- cubic Hg4SeTe3 (#215), -2.4% uniaxial strain along [111]: PBE average volume per atom 35.0 Å³ per atom
- rhombohedral LiCo7O8 (#166): PET-OMat-S (machine-learned potential) (remark: doubtful) average volume per atom 9.6 Å³ per atom
- tetragonal BaSrHfSnO6 (#129): r²SCAN average volume per atom 14.0 Å³ per atom
- rutile TiO2 (#136), +0.75% biaxial strain in the (001) plane: Buckingham (force field) average volume per atom 10.2 Å³ per atom [experiment: unstrained TiO2 (P42/mnm): volume 10.40 Å³/atom (diffraction)]
- orthorhombic Ti6Co3Al7 (#25): PBE average volume per atom 14.7 Å³ per atom
- M'-YTaO4 (#13), +1.6% biaxial strain in the (001) plane: PBE average volume per atom 12.9 Å³ per atom [experiment: unstrained YTaO4 (P2/c): volume 12.21 Å³/atom (diffraction)]
- trigonal PtGeSb2Te5 (#156): rev-vdW-DF2 average volume per atom 28.2 Å³ per atom
- zinc-blende ZnS (F-43m): SevenNet-l3i5 (machine-learned potential) average volume per atom 20.2 Å³ per atom [experiment: volume 19.78 Å³/atom (diffraction)]
- rhombohedral YInN2 (#166): PBEsol average volume per atom 13.4 Å³ per atom
- anatase-type ZrO2: PET-OMat-S (machine-learned potential) average volume per atom 14.6 Å³ per atom [experiment: ZrO2 (P21/c): volume 11.88 Å³/atom (diffraction)]
- orthorhombic Cd5Hg2SeTe6 (#44), +1% biaxial strain in the (001) plane: Stillinger-Weber (force field) average volume per atom 33.2 Å³ per atom
- hexagonal LuAlO3 (#194): PBEsol average volume per atom 11.3 Å³ per atom